DFT results

trigonal AuPbBi (P3m1, No. 156) by DFT (PBEsol) => heat of formation 0.0 eV per atom
rhombohedral RbEuSe<sub>2</sub> (R-3m, No. 166) by SevenNet-0 (machine-learned potential) => heat of formation -1.5 eV per atom
trigonal W<sub>3</sub>MoMn<sub>8</sub> (P3m1, No. 156) by DFT (PBEsol) => heat of formation -0.1 eV per atom
IrCo4Ni2 (R3m) by BEEF-vdW (remark: doubtful: it includes the strain energy of another functional's geometry) => heat of formation 0.1 eV per atom
alpha-Cd3P2 (P42/nmc) by DFT (PBEsol) => heat of formation 0.0 eV per atom; vs lab value: formation enthalpy -27.4 kcal/mol (298 K)
trigonal Hg<sub>3</sub>Zn<sub>3</sub>SSe<sub>5</sub> (P3m1, No. 156) by PET-MAD-S 1.6 (machine-learned potential) => heat of formation -0.5 eV per atom
orthorhombic TiIrGe (Pnma, No. 62) by HSE06 hybrid DFT => heat of formation -0.9 eV per atom
cubic TiNbMn<sub>4</sub> (F-43m, No. 216) by MACE-MPA-0 (machine-learned potential) => heat of formation -0.3 eV per atom
orthorhombic Co<sub>5</sub>AgAl<sub>6</sub> (Cmmm, No. 65) by DFT-LDA (remark: doubtful: it includes the strain energy of another functional's geometry) => heat of formation -0.5 eV per atom
tetragonal La<sub>4</sub>Al<sub>2</sub>O (I4/mmm, No. 139) by DFT (PBEsol) => heat of formation -0.9 eV per atom
SrLi2Pt (Cmcm) by DFT-LDA => heat of formation -0.5 eV per atom
hexagonal IrGe (P6<sub>3</sub>mc, No. 186) by optB88-vdW => heat of formation 0.2 eV per atom; vs lab value: IrGe (Pnma): formation enthalpy -66.21 kJ/mol, or -0.3431 eV/atom (direct synthesis calorimetry)
YScCu2O2Se2 (P4mm) by DFT-LDA (remark: doubtful: it includes the strain energy of another functional's geometry) => heat of formation -2.1 eV per atom
orthorhombic HfNb<sub>2</sub>Cr<sub>2</sub>N<sub>5</sub> (Imm2, No. 44) by MACE-MPA-0 (machine-learned potential) => heat of formation -0.9 eV per atom
cubic TlCdF<sub>3</sub> (thallium cadmium fluoride) (Pm-3m, No. 221) by r2SCAN meta-GGA (remark: doubtful: two programs disagree under PBEsol) => heat of formation -2.3 eV per atom
orthorhombic Ta<sub>6</sub>CrMo<sub>5</sub> (Immm, No. 71) by r2SCAN meta-GGA => heat of formation -0.1 eV per atom
orthorhombic CH<sub>3</sub>Br (Cmc2<sub>1</sub>, No. 36) by DFT-LDA => heat of formation -0.3 eV per atom
zinc-blende indium nitride by MACE-MPA-0 (machine-learned potential) => heat of formation 0.1 eV per atom; vs lab value: InN (wurtzite, P63mc): formation enthalpy -21 kJ/mol, or -0.109 eV/atom (298 K)
hexagonal U<sub>2</sub>Co<sub>3</sub>Al (P6<sub>3</sub>/mmc, No. 194) by r2SCAN meta-GGA => heat of formation -0.2 eV per atom
tetragonal Y<sub>2</sub>Cu<sub>2</sub>O<sub>5</sub> (P4<sub>2</sub>/m, No. 84) by optB88-vdW (remark: doubtful: it includes the strain energy of another functional's geometry) => heat of formation -2.6 eV per atom; vs lab value: Y2Cu2O5 (Pna21): formation enthalpy -2210 kJ/mol (powder, 298.15 K)
rhombohedral Zr<sub>3</sub>WSe<sub>6</sub> (R-3, No. 148) by N12 => heat of formation -1.0 eV per atom
tetragonal Hf<sub>2</sub>Ir<sub>2</sub>Co<sub>2</sub>InPb (P-4m2, No. 115) by DFT-LDA (remark: doubtful: it includes the strain energy of another functional's geometry) => heat of formation -0.3 eV per atom
monoclinic CuHg<sub>2</sub>InS<sub>4</sub> (Cm, No. 8) by DFT (PBEsol) => heat of formation -0.3 eV per atom
Cd2Sn4Se5Te (P3m1) by r2SCAN meta-GGA => heat of formation -0.4 eV per atom
Co6NiTa2Ti2 (P3m1) by r2SCAN meta-GGA => heat of formation -0.1 eV per atom
Be2IrZnO6 (#148) by DFT (PBEsol) (remark: doubtful) => heat of formation -1.5 eV per atom
trigonal Pb<sub>4</sub>Hg<sub>2</sub>Se<sub>5</sub>Te (P-3m1, No. 164) by rVV10 => heat of formation -0.4 eV per atom
LuRuZn4 (F-43m) by MS2 => heat of formation -0.3 eV per atom
monoclinic SnHg<sub>5</sub>S<sub>6</sub> (P2/m, No. 10) by PET-OMat-S (machine-learned potential) => heat of formation -0.1 eV per atom
triclinic SrAgAuSiTe<sub>3</sub>Se (P1, No. 1) by WC (remark: doubtful: it includes the strain energy of another functional's geometry) => heat of formation -0.4 eV per atom
Sc2InGaN4 (Ima2) by r2SCAN meta-GGA => heat of formation -1.1 eV per atom
orthorhombic Mg<sub>3</sub>Pt<sub>3</sub>Cu<sub>2</sub> (Immm, No. 71) by r2SCAN meta-GGA => heat of formation -0.6 eV per atom